{"compound": "NbRu2Pt", "space_group": "No. 123", "system": "+3.38% shear strain between [100] and [001]", "method": "PBEsol", "calculated bandgap [eV]": 0.0}
{"compound": "GaAl6Sb7", "space_group": "No. 160", "method": "GW (G0W0@PBE)", "calculated bandgap [eV]": 1.4}
{"compound": "Ba5AsP7", "space_group": "No. 8", "system": "on the lattice of Ca5AsP7", "method": "ωB97X", "calculated bandgap [eV]": 5.2}
{"compound": "P4SeTe5", "space_group": "No. 12", "method": "HISS", "calculated bandgap [eV]": 0.0}
{"compound": "RbNaZn2As2", "space_group": "No. 164", "method": "evGW0@PBEsol", "calculated bandgap [eV]": 1.0}
{"compound": "Ba2MgS2Br2", "space_group": "No. 139", "method": "HSE06", "calculated bandgap [eV]": 3.4}
{"compound": "ScRhPt2", "space_group": "P4/mmm", "system": "+1% uniaxial strain along [100]", "method": "revTPSS", "calculated bandgap [eV]": 0.0}
{"compound": "CaTaVO6", "space_group": "No. 8", "method": "vdW-DF2", "calculated bandgap [eV]": 2.2}
{"compound": "Cd3BeS3Te", "space_group": "No. 156", "method": "TPSS", "remark": "doubtful: the gap is so narrow that the bands may be crossed or inverted", "calculated bandgap [eV]": 0.0}
{"compound": "CdHg4S3Te2", "space_group": "No. 8", "method": "HSE06", "calculated bandgap [eV]": 0.2}
{"compound": "3R delafossite YCuO2", "experiment": "YCuO2 (phase not stated): optical gap = 3.5 eV", "method": "vdW-DF3-opt1", "calculated bandgap [eV]": 2.7}
{"compound": "TaMo2Pt", "space_group": "No. 40", "method": "HSE06", "calculated bandgap [eV]": 0.0}
{"compound": "Ti3RuCd2", "space_group": "No. 123", "method": "vdW-DF", "calculated bandgap [eV]": 0.0}
{"compound": "3R-molybdenum(IV) selenide", "space_group": "No. 160", "system": "-2.4% uniaxial strain along [0001]", "experiment": "MoSe2 (R3m): optical gap = 1.54 eV (nanostructure, 1 layer, photoluminescence)", "method": "HSE06+D3(BJ)", "calculated bandgap [eV]": 1.2}
{"compound": "In2Ga2AsSb3", "space_group": "No. 25", "system": "+2% biaxial strain in the (100) plane, other dimensions held", "method": "PBEsol", "calculated bandgap [eV]": 0.0}
{"compound": "Cd2HgSSe2", "space_group": "P3m1", "method": "N12", "remark": "doubtful: the gap is so narrow that the bands may be crossed or inverted", "calculated bandgap [eV]": 0.1}